Computed values

formula & symmetry & system & method & remark & calculated energy gap [eV] & measured \\
\hline
CuAg$_5$ZnO$_8$ & Immm & - & GGA-PBEsol & - & 0.0 & - \\
TiMoGe4 & - & (110) film, about 8 Å thick (on the ordered crystal's own axes) & r²SCAN & doubtful: so small a gap may close between the k-points & 0.0 & - \\
Zr$_4$AuGa & P4/mcc & - & BEEF-vdW & - & 0.0 & - \\
SiSn & P4$_3$22 & (001) surface, 8.9 Å film, hydrogen-capped & WC & - & 1.2 & - \\
CsZnAs & P4/nmm & - & HSE & - & 0.6 & - \\
CuAsO$_2$ & P$\bar{1}$ & two-dimensional structure, 3 layers & r²SCAN+D3(BJ) & - & 1.5 & - \\
SnGe & P63/mmc & (10-10) surface, 11.2 Å film, hydrogen-capped & HSEsol & - & 0.9 & - \\
HfTa$_2$Ge$_2$ & P4/mbm & (100) surface, 10.4 Å film & HSE & - & 0.0 & - \\
InGa$_5$Te$_3$Se$_3$ & Cm & two-dimensional structure, 2 layers & r²SCAN+D3(BJ) & - & 1.8 & - \\
BaIn$_2$Ga & Amm2 & (010) surface, 10.1 Å film & HSE & - & 0.0 & - \\
YNbO4 & P2/c & (010) surface, 5.4 Å film & HSE & - & 5.5 & bulk YNbO4 (C2/c): band gap 4.4 eV (transmittance) \\
La$_2$PdO$_2$ & I4/mmm & (100) surface, 7.9 Å film & r²SCAN+D3(BJ)-ATM & - & 0.5 & - \\
SrV$_3$O$_8$ & C2/m & (110) surface, 4.7 Å film & SOGGA & - & 0.2 & - \\
PdCu$_8$ & I4/mmm & (100) surface, 15.3 Å film & HSE & - & 0.0 & - \\
orthorhombic YInO$_3$ & - & (001) surface, 5.5 Å film & HSE & - & 3.4 & bulk YInO3 (P63cm): band gap 3.8 eV (powder, diffuse reflectance edge) \\
Zr$_3$C & - & thin film exposing the (11$\bar{2}$0) face, about 8 Å thick & HSE & - & 0.0 & - \\
Y5Ir4In & P4/mmm & - & N12 & - & 0.0 & - \\
Co$_3$Al$_2$Si & P4/mmm & (110) surface, 7.9 Å film & r²SCAN & - & 0.0 & - \\
FrNa$_2$Li$_3$P$_2$ & R$\bar{3}$m & - & sX-LDA & - & 1.0 & - \\
NaGaTe2 & C2/m, monoclinic & - & HSE & - & 0.0 & - \\
CeIr$_2$Sn$_2$ & P4/nmm & - & LDA & - & 0.0 & - \\
ScInCrF$_6$ & C2 & (100) surface, 5.8 Å film & HSE & - & 4.4 & - \\
BaTlSb & P63mc & (10-10) surface, 12.6 Å film & HISS+SOC & - & 0.5 & - \\
YbCuSb & P6$_3$mc & (11$\bar{2}$0) surface, 4.5 Å film & HSE & 4f levels left out & 1.3 & - \\